First-principles data

1. ordered GeS0.125Se0.75Te0.125 [P1], chlorine atom occupying a selenium lattice site (site 3 of 6), substituted fraction x = 1/12: DFT-PBEsol computed widest gap near the Fermi level 0.215 eV, computed gap between filled and empty levels 0.000 eV
2. Rb5Hg19 [I4/m], Au substituting for Hg (4-fold site), 1 in 19: DFT-r2SCAN lattice constant a 11.82 Å, lattice constant c 10.78 Å, mean distance from the doped site to its 4 nearest neighbours 2.880 Å, change in volume per atom -1.117 %
3. Ag12Zn3Al [P4/mmm], neutral Al-on-Ag antisite (site 5 of 5), 32-atom cell, from the pure elements: DFT-PBEsol (remark: doubtful) defect formation energy -0.21 eV
4. HfWRuC [P-6m2], rhenium atom occupying a tungsten lattice site, substituted fraction x = 1/8: DFT-r2SCAN substitution energy 0.45 eV
5. FePdP [P4/nmm], (100) surface, 7.2 Å film: DFT (LDA) (remark: doubtful) spin polarisation near the Fermi level -38.64 %
6. ordered Hf0.5Ti1.5CN [P4mm]: SevenNet-l3i5 (machine-learned potential) lowest optical phonon at the zone centre (negative if imaginary) 131.6 cm⁻¹
7. PdZn3 [Pm-3m]: DFT-PBEsol computed band gap 0.00 eV
8. BaMg3La2 [P4/mmm]: PET-MAD-S 1.6 (machine-learned potential) energy of formation -0.10 eV per atom
9. A15 Nb3Pt [Pm-3n]: LAK density of states within about 0.4 eV of the Fermi level 1.041 states/eV per atom
10. Pt4AuCu [P4/mmm], (110) surface, 7.8 Å film: DFT-r2SCAN work function 5.49 eV
11. WAs2 [C2/m]: HSEsol density of states within about 0.4 eV of the Fermi level 0.294 states/eV per atom
12. Mo4Pd5Pt3 [C2]: TPSS (remark: doubtful: it includes the strain energy of another functional's geometry) energy of formation -0.23 eV per atom
13. Ti6CoGa2 [P-62m]: HSEsol density of states within about 0.4 eV of the Fermi level 0.817 states/eV per atom
14. BaCu [R-3m], (11-20)-oriented surface, 6.6 Å thick layer: DFT-r2SCAN density of states within about 0.2 eV of the Fermi level 0.714 states/eV per atom
15. ordered ScHf1.5Zr0.5Zn3 [I4mm]: DFT-PBEsol volume 17.6 Å³ per atom
16. PbCd3Se4 [Cm]: DFT-HSE06 energy of formation -0.65 eV per atom
17. W2Mo3, (110) film, about 9 Å thick: DFT-PBEsol lattice constant a 4.438 Å, lattice constant b 15.70 Å, mean distance to the nearest neighbour 2.651 Å, height between the outermost atoms 6.542 Å
18. MnRu4Ir [Pm]: PBEsol+DMFT largest lasting moment of a d shell in the paramagnet 1.663 μB, largest instantaneous moment of a d shell 2.606 μB, mass enhancement of the quasiparticles 1.996
19. CaRh2B2 [Fddd], neutral B vacancy, 30-atom cell: DFT-PBEsol density of states within about 0.4 eV of the Fermi level 0.249 states/eV per atom
20. LaCuS2 [P3m1], (11-20)-oriented surface, 8.1 Å thick layer: DFT-HSE06 ionization potential 4.75 eV
21. MgRhF6 [R-3]: HSEsol (remark: doubtful) computed widest gap near the Fermi level 2.055 eV
22. alpha-cristobalite germanium oxide [P41212], neutral vacant oxygen site, Ge-rich environment, 24 atoms per supercell: PET-OMat-S (machine-learned potential) defect formation energy 0.59 eV
23. TaVMo2O11 [R3m], 2D form, 2-layer slab: vdW-DF-C09 (remark: doubtful) ionization potential 8.50 eV
24. BaSe2O5 [C2/c]: HSE06+D3 volume 16.7 Å³ per atom
25. Zn2HgO3 [C2/m]: DFT-r2SCAN volume 12.0 Å³ per atom
26. K3NO3 [I4cm], Sr substituting for K (6-fold site), 16.7% Sr: DFT-r2SCAN lattice constant a 7.050 Å, lattice constant c 10.14 Å, mean distance from the doped site to its 6 nearest neighbours 2.609 Å, change in volume per atom -5.112 %
27. Zr5NbC6 [C2/m], silicon atom occupying a carbon lattice site (site 2 of 2), substituted fraction x = 1/18: DFT-r2SCAN lattice constant a 5.774 Å, lattice constant b 9.984 Å, lattice constant c 5.768 Å, mean distance from the doped site to its 6 nearest neighbours 2.494 Å, change in volume per atom 2.651 %
28. α-cristobalite silicon dioxide, (101)-oriented surface, 8.2 Å thick layer: HISS computed band gap 8.38 eV [experiment: bulk SiO2 (amorphous): band gap = 8.9 eV (approximate)]
29. germanium monophosphide (GeP) [P-3m1], 2D form, 2-layer slab: DFT (LDA) computed band gap 0.00 eV [experiment: bulk GeP (C2/m): band gap = 0.9 eV]
30. Si3C2Ge [P-4m2], neutral C interstitial, 48-atom cell: DFT-PBEsol density of states within about 0.4 eV of the Fermi level 0.181 states/eV per atom
31. YSc2Zn [P4mm], neutral Zn vacancy, 32-atom cell: DFT-HSE06 density of states within about 0.4 eV of the Fermi level 1.030 states/eV per atom
32. PbClI [P3m1], 2D form, 1-layer-thick film: r²SCAN+rVV10 (remark: doubtful) electron affinity 3.63 eV